* orthorhombic Ba$_{2}$ZrGeO$_{6}$ (Amm2, #38): MACE-MPA-0 (machine-learned potential) (remark: without LO-TO splitting) highest Γ-point phonon frequency 692 cm-1
* Ge$_{2}$SSe, ultrathin sheet: PBE (remark: without LO-TO splitting) highest Γ-point phonon frequency 302 cm-1
* orthorhombic GeSi$_{3}$O$_{8}$ (Cmmm, #65), -1.5% equibiaxial strain in (010): PBE (remark: without LO-TO splitting) highest Γ-point phonon frequency 908 cm-1
* hexagonal ScTaP$_{2}$ (P6$_{3}$/mmc, #194): PET-MAD-S 1.6 (machine-learned potential) (remark: without LO-TO splitting) highest Γ-point phonon frequency 377 cm-1
* tetragonal Ba$_{3}$Ca$_{2}$Bi$_{3}$ (P-4m2, #115): MACE-MPA-0 (machine-learned potential) (remark: without LO-TO splitting) highest Γ-point phonon frequency 142 cm-1
* cubic NbTaMo$_{2}$ (Fm-3m, #225): PET-OMat-S (machine-learned potential) (remark: without LO-TO splitting) highest Γ-point phonon frequency 241 cm-1
* orthorhombic CrMoO$_{6}$ (Pmm2, #25): SevenNet-l3i5 (machine-learned potential) (remark: doubtful: it relaxed to a cell whose proportions differ from the given one's by over 8%; without LO-TO splitting) highest Γ-point phonon frequency 1075 cm-1
* Cs3Bi2Br9 (P-3m1), +4.5% uniaxial strain along [1-100], other dimensions held: PBEsol (remark: without LO-TO splitting) highest Γ-point phonon frequency 185 cm-1; vs expt.: unstrained Cs3Bi2Br9 (vacancy-ordered layered perovskite, P-3m1): highest zone-centre phonon = 190 cm⁻¹ (300 K, Raman spectroscopy)
* orthorhombic Ag$_{2}$CdTl (Pmm2, #25): PET-MAD-S 1.6 (machine-learned potential) (remark: without LO-TO splitting) highest Γ-point phonon frequency 135 cm-1
* trigonal In$_{3}$Al$_{5}$P$_{8}$ (P3m1, #156): PET-MAD-S 1.6 (machine-learned potential) (remark: without LO-TO splitting) highest Γ-point phonon frequency 467 cm-1
* trigonal HgZnS$_{2}$ (P3m1, #156), uniaxially strained by -3% along [11-20]: Stillinger-Weber (force field) (remark: without LO-TO splitting) highest Γ-point phonon frequency 453 cm-1
* monoclinic Pb$_{2}$Zn$_{2}$Se$_{3}$Te (Pm, #6): PET-OMAD-S (machine-learned potential) (remark: without LO-TO splitting) highest Γ-point phonon frequency 209 cm-1
* cubic tungstia, uniaxially strained by -1% along [110]: PET-OMAD-S (machine-learned potential) (remark: without LO-TO splitting) highest Γ-point phonon frequency 597 cm-1
* tetragonal K$_{2}$HF (P4/mmm, #123), +3% equibiaxial strain in (110): PBEsol (remark: without LO-TO splitting) highest Γ-point phonon frequency 636 cm-1
* wurtzite CdSe (P63mc): PBEsol (remark: without LO-TO splitting) highest Γ-point phonon frequency 186 cm-1
* PbSnC2 (P3m1): PBEsol (remark: without LO-TO splitting) highest Γ-point phonon frequency 625 cm-1
* niobium(IV) selenide (NbSe$_{2}$), ultrathin sheet: AM05 (remark: without LO-TO splitting) highest Γ-point phonon frequency 293 cm-1
* orthorhombic GeSiO$_{4}$ (Cmmm, #65), ε$_{biax}$ = +1.6% in the (001) plane, all other strains zero: SevenNet-l3i5 (machine-learned potential) (remark: without LO-TO splitting) highest Γ-point phonon frequency 815 cm-1
* orthorhombic HfNb$_{3}$Si$_{8}$ (C222, #21): PET-MAD-S 1.6 (machine-learned potential) (remark: without LO-TO splitting) highest Γ-point phonon frequency 398 cm-1
* In2SeS (R3m): LDA (remark: without LO-TO splitting) highest Γ-point phonon frequency 273 cm-1
* tetragonal Mn$_{2}$OSe (P-4m2, #115): PET-OMat-S (machine-learned potential) (remark: without LO-TO splitting) highest Γ-point phonon frequency 354 cm-1
* monoclinic protactinium(V) oxybromide (PaOBr$_{3}$) (C2/m, #12): rVV10 (remark: without LO-TO splitting) highest Γ-point phonon frequency 554 cm-1
* rhombohedral MgHgSe$_{2}$ (R3m, #160), +1.6% equibiaxial strain in (0001): MACE-MPA-0 (machine-learned potential) (remark: without LO-TO splitting) highest Γ-point phonon frequency 257 cm-1
* LaPd2Si2 (I4/mmm): PET-OMAD-S (machine-learned potential) (remark: without LO-TO splitting) highest Γ-point phonon frequency 359 cm-1
* trigonal CdHg$_{2}$SeTe$_{2}$ (P3m1, #156), +3.6% shear, axes [1-100] and [11-20]: Stillinger-Weber (force field) (remark: without LO-TO splitting) highest Γ-point phonon frequency 238 cm-1
* tetragonal PbGeO$_{2}$ (P4/nmm, #129): LDA (remark: without LO-TO splitting) highest Γ-point phonon frequency 525 cm-1
* AgNiCu2Al4 (Pmmm): PET-OMat-S (machine-learned potential) (remark: without LO-TO splitting) highest Γ-point phonon frequency 347 cm-1
* rhombohedral TiCrC$_{2}$ (R-3m, #166): r2SCAN (remark: without LO-TO splitting) highest Γ-point phonon frequency 748 cm-1
* L21 Rh$_{2}$CuSn, ε$_{biax}$ = +3.6% in the (001) plane, all other strains zero: PBEsol (remark: without LO-TO splitting) highest Γ-point phonon frequency 183 cm-1
* trigonal SrZn$_{2}$P$_{2}$ (P-3m1, #164), +4.5% shear, axes [11-20] and [0001]: PET-MAD-S 1.6 (machine-learned potential) (remark: without LO-TO splitting) highest Γ-point phonon frequency 299 cm-1; vs expt.: SrZn2P2 (P-3m1): highest zone-centre phonon = 313 cm⁻¹ (film, Raman)
* orthorhombic NbV (Cmmm, #65), ε$_{biax}$ = +2.4% in the (010) plane, all other strains zero: PBE (remark: without LO-TO splitting) highest Γ-point phonon frequency 209 cm-1
* triclinic Li$_{3}$InAs$_{2}$Mo$_{2}$O$_{14}$ (P-1, #2): MACE-MPA-0 (machine-learned potential) (remark: without LO-TO splitting) highest Γ-point phonon frequency 899 cm-1